- barium tetrafluoroborate (Ba(BF4)2) (I4/m): r²SCAN+rVV10 static permittivity 3.7
- magnesium tungstate (MgWO4) (I41/a): r²SCAN static permittivity 18.7 [experimental value: MgWO4 (P2/c): static permittivity 18 (298 K, eps11 component, 5-500 kHz)]
- potassium hexafluoroarsenate (KAsF6) (R-3): r²SCAN+rVV10 static permittivity 4.7
- Li2NiP2 (Cmcm): r²SCAN+rVV10 static permittivity 14.2
- PbSc2Se4 (Pnma): r²SCAN+rVV10 static permittivity 42.6
- strontium metaphosphate (SrP2O6) (P21/c): r²SCAN+rVV10 static permittivity 6.8
- α-cristobalite germania: r²SCAN static permittivity 5.3 [experimental value: GeO2 (P42/mnm): static permittivity 14.5 (single crystal, in the basal plane, infrared reflectance)]
- NaLiWO4 (Cmcm): r²SCAN static permittivity 5.8
- potassium hexafluorophosphate (KPF6) (R-3): r²SCAN+rVV10 static permittivity 4.5
- Sr2WO5 (Pna21): r²SCAN static permittivity 40.9
- Sr2AsI (R-3m): r²SCAN+rVV10 static permittivity 10.3
- α-NaFeO2-type SrHfN2: r²SCAN static permittivity 108.3